DFT results

Calculations on a neutral In antisite on the Ga site in rhombohedral InGaO3 (No. 155) (40-site supercell) with HSE06@PBE yield a calculated largest energy gap near the Fermi level of 3.274 eV and a calculated energy gap between occupied and unoccupied states of 3.274 eV. When undoped InGaO3 (β-Ga2O3 type, C2/m) is measured, the band gap is 3.3 eV (approximate). Calculations on the (11-20) face of trigonal ordered InP0.5As0.5 (No. 156) (4.2 Å slab) with PBE0@PBE yield a calculated Eg^dir of 3.193 eV. With PBEsol, we obtain for MgMo4Al (C2/m) a cell parameter a of 9.655 Å, a b of 3.234 Å and a unit-cell parameter c of 6.483 Å. With PBE, we obtain for orthorhombic ordered Hf0.5Zr0.5C (No. 59) a DOS within ~0.4 eV of EF of 0.148 states/eV per atom. Calculations on the (001) face of cubic ScN (20.3 Å slab) with PBE yield a surface energy per unit area of 1.17 J/m2. Calculations on a neutral C vacancy in Ge3C (P-6m2) (32-atom cell) with r2SCAN yield an average outward breathing displacement of the defect's nearest neighbours of 0.234 Å and a largest host-atom relaxation distance of 0.318 Å. Calculations on the (101) face of tetragonal Mo2WNb2 (No. 139) (9.4 Å slab) with PBE yield a surface energy per unit area of 3.11 J/m2. Calculations on a vanadium dopant on a Mo site in ReO3-type MoO3 (No. 221) (on 1 of 8 sublattice sites) with optB88-vdW (remark: doubtful: it includes the strain energy of another functional's geometry) yield a substitutional energy of 0.58 eV. With PBE0@PBE, we obtain for monoclinic In2HgSe4 (No. 5) a calculated bandgap of 2.07 eV. As measured, In2HgSe4 (I-4) has a band gap of 1.58 eV (experimental column of Table 2). Calculations on a P dopant on a Te site (next to 1 Hf and 2 Pt) in a sheet of PtHfSe3Te (25% P doping) with revPBE yield a DOS within ~0.4 eV of EF of 0.173 states/eV per atom. With PET-OMat-S (machine-learned potential), we obtain for a neutral H interstitial defect in kotoite (Mg3B2O6) (44-atom simulation cell, with respect to the elemental phases) a formation energy of 1.73 eV. Calculations on NiS (P42/mmc) with PET-OMat-S (machine-learned potential) yield an E_f of -0.35 eV/atom. In experiments on NiS (millerite, R3m), the formation enthalpy is -82 kJ/mol (298.15 K). Calculations on the (0001) face of beta-MoSi2 (8.8 Å slab) with r2SCAN yield a work function φ of 4.08 eV. Measurements on MoSi2 (I4/mmm) find a work function of 4.73 eV. Calculations on the (100) face of monoclinic Cd3Os4Si3 (No. 12) (7.0 Å slab) with r2SCAN yield a surface energy per unit area of 1.38 J/m2. With PBE, we obtain for a sheet of Bi2Te3 (R-3m) (2 layers) an ionization potential of 4.97 eV. In experiments on Bi2Te3 (R-3m), the ionisation energy is 5.3 eV (photoemission threshold). Calculations on the (100) face of tetragonal Cu2Co (No. 139) (3.7 Å slab) with r2SCAN yield a magnetization M of 0.66 μB/atom. Calculations on monoclinic ordered Na0.25Li0.75H2OCl (No. 12) with r2SCAN yield a volume per atom of 11.8 Å³/atom. Calculations on a vanadium dopant on a Mo site in monoclinic AlMoB (No. 15) (on 1 of 10 sublattice sites) with r2SCAN yield a DOS within ~0.4 eV of EF of 0.211 states/eV per atom. With HSEsol, we obtain for an isolated sheet of monoclinic BiSbS3 (No. 12) (2 monolayers) a calculated Eg^dir of 1.342 eV. Calculations on a Ge dopant on an As site in cubic NiAsSe (No. 198) (on 1 of 8 sublattice sites) with r2SCAN yield a DOS within ~0.4 eV of EF of 0.467 states/eV per atom. With PBE, we obtain for the (100) surface of D022 NbAl3 (I4/mmm) (5.7 Å film) (remark: doubtful: it includes the strain energy of another functional's geometry) a surface energy per unit area of 2.09 J/m2. Calculations on an I dopant on a Se site (site 1 of 3) in monoclinic Rb2GeSe3 (No. 12) (5.56% I doping) with HSE06@PBE (remark: doubtful) yield a calculated largest energy gap near the Fermi level of 1.151 eV and a M_tot per cell of 1 μB. With PBEsol, we obtain for the (010) face of monoclinic Sn2Pb3S5 (No. 12) (11.7 Å slab) an ionization potential of 4.27 eV. Calculations on half-Heusler BiNiY with PBE yield a calculated largest energy gap near the Fermi level of 0.218 eV and a calculated energy gap between occupied and unoccupied states of 0.218 eV. Calculations on the (101) face of tetragonal TiSb2 (No. 140) (4.3 Å slab) with r2SCAN yield a work function φ of 4.55 eV. Calculations on the (101) face of tetragonal MnFe (No. 123) (15.8 Å slab) with PBEsol (remark: doubtful) yield a calculated bandgap of 0.00 eV. Calculations on an isolated sheet of orthorhombic ordered InTe0.5Se0.5 (No. 31) (2 monolayers) with PBEsol+D3(BJ) yield an electron affinity (EA) of 4.43 eV. Calculations on Ni substituting for Ru in FeSi-type RuSi (P213) (1 in 32) with r2SCAN yield a substitutional energy of 0.66 eV. With HSE06, we obtain for a Sn dopant on a Mn site in triclinic AlMnO3 (No. 2) (on 1 of 6 sublattice sites) (remark: doubtful) a calculated largest energy gap near the Fermi level of 1.861 eV. Calculations on rhombohedral CdSb2TiS6 (No. 146) with PBEsol yield a cell parameter a of 6.663 Å and a unit-cell parameter c of 17.28 Å. Calculations on Te substituting for Cl in CaCl2 (Fm-3m) (1 in 32) with PBE+D3(BJ) yield a M_tot per cell of 1 μB and a maximum site-projected spin moment of 0.456 μB. With PBE+D3(BJ), we obtain for a neutral H interstitial in LaCu2Ge2 (I4/mmm) (25-atom cell) a DOS within ~0.4 eV of EF of 0.230 states/eV per atom.